Computed values

Formula & Symmetry & Method & Pressure dependence ∂ν$_{i}$/∂P of the highest-frequency vibration [cm-1/GPa] & γ$_{i}$ of the highest-frequency mode & Minimum of −∂ln ω$_{i}$/∂ln V over modes with ω$_{i}$ ≥ 50 cm-1 & Bulk modulus [GPa] & lab value \\
\hline
Y2C electride & R-3m & r2SCAN+rVV10 & 6.3 & 1.07 & 0.7 & 65 & - \\
Li4Ta3NbO12 & R3 & r2SCAN & 3.1 & 0.44 & 0.35 & 128 & - \\
olivine-type SnMn$_{2}$Se$_{4}$ & - & r2SCAN+rVV10 & 4.3 & 0.84 & -1.6 & 51 & - \\
zinc-blende GaSb & F-43m & r2SCAN+rVV10 & 4.9 & 1.21 & 1.21 & 56 & bulk modulus = 56.3 GPa (zincblende) \\
m-gallium telluride & - & r2SCAN+rVV10 & 4.5 & 0.31 & -0.3 & 20 & bulk modulus = 36.1 GPa (high-pressure diffraction) \\
BiLuO$_{3}$ & Pnma & r2SCAN & 6.2 & 1.47 & -0.34 & 136 & - \\
Ti$_{4}$GeN$_{3}$ & P6$_{3}$/mmc & r2SCAN & 3.8 & 1.50 & 1.2 & 225 & - \\
WMoSeS3 & P3m1 & r2SCAN+rVV10 & 2.6 & 0.23 & 0.17 & 41 & - \\
famatinite Cu$_{3}$SbS$_{4}$ & I$\bar{4}$2m & r2SCAN & 7.3 & 1.76 & -1.1 & 77 & - \\
GaCa & Cmcm & r2SCAN & 8.5 & 1.44 & 0.5 & 36 & - \\
NiFeAs & Pm & r2SCAN & 3.8 & 1.82 & 0.8 & 139 & - \\
MgSr$_{2}$As$_{2}$ & Cmc2$_{1}$ & r2SCAN+rVV10 & 7.6 & 1.15 & 0.4 & 43 & - \\
magnesium orthostannate & P4$_{1}$22 & r2SCAN & 4.8 & 1.07 & -0.4 & 147 & - \\
spinel cobalt rhodite & - & r2SCAN+U & 4.5 & 1.47 & -0.06 & 201 & - \\
spinel magnesium ferrite & - & r2SCAN+U & 4.8 & 1.27 & 0.0 & 174 & bulk modulus = 182 GPa (inverse spinel, powder) \\
VSb3Se8 & R-3m & r2SCAN+rVV10 & 2.3 & 0.23 & -0.6 & 26 & - \\
PtBa$_{2}$ & R$\bar{3}$m & r2SCAN+rVV10 & 7.8 & 1.00 & 0.1 & 14 & - \\
η-Al$_{2}$NiTi$_{3}$N & - & r2SCAN & 4.7 & 1.51 & 0.93 & 176 & - \\
InCuSiS$_{4}$ & I$\bar{4}$ & r2SCAN & 6.4 & 0.57 & 0.0 & 47 & - \\
CuZrF6 & P-1 & r2SCAN & -13.0 & -0.19 & -1.1 & 9.5 & - \\
YOF & P21/c & r2SCAN & 5.2 & 1.07 & -9.2 & 127 & - \\
Ir$_{2}$SrB$_{2}$ & Fddd & r2SCAN & 7.4 & 1.66 & 0.58 & 177 & - \\
Bi$_{5}$La$_{3}$O$_{12}$ & I$\bar{4}$3m & r2SCAN & 4.2 & 0.37 & 0.1 & 56 & - \\
1T-platinum disulfide & - & r2SCAN+rVV10 & 2.7 & 0.18 & -0.01 & 24 & - \\
Ba2ErCu3O6 & P4/mmm & r2SCAN & 7.0 & 1.07 & 0.65 & 96 & - \\
Ti$_{2}$ON & P4/mmm & r2SCAN & 3.3 & 1.50 & 0.62 & 243 & - \\
Ga$_{2}$SrSe$_{2}$S$_{2}$ & Cccm & r2SCAN+rVV10 & 6.1 & 0.61 & -0.6 & 38 & - \\
Mg$_{2}$SrBaSi$_{2}$ & P4mm & r2SCAN & 5.5 & 0.75 & 0.75 & 40 & - \\
HgNd$_{2}$O$_{4}$ & C2/m & r2SCAN & 4.1 & 0.63 & -0.3 & 103 & - \\
Ag6RuF12 & R-3 & r2SCAN & -1.0 & -0.08 & -0.5 & 49 & - \\
BaGaGe & P63/mmc & r2SCAN & 8.1 & 1.58 & -1.9 & 46 & - \\
Bi$_{4}$Pt$_{3}$La$_{3}$ & I$\bar{4}$3d & r2SCAN+rVV10 & 2.9 & 1.90 & 1.4 & 85 & - \\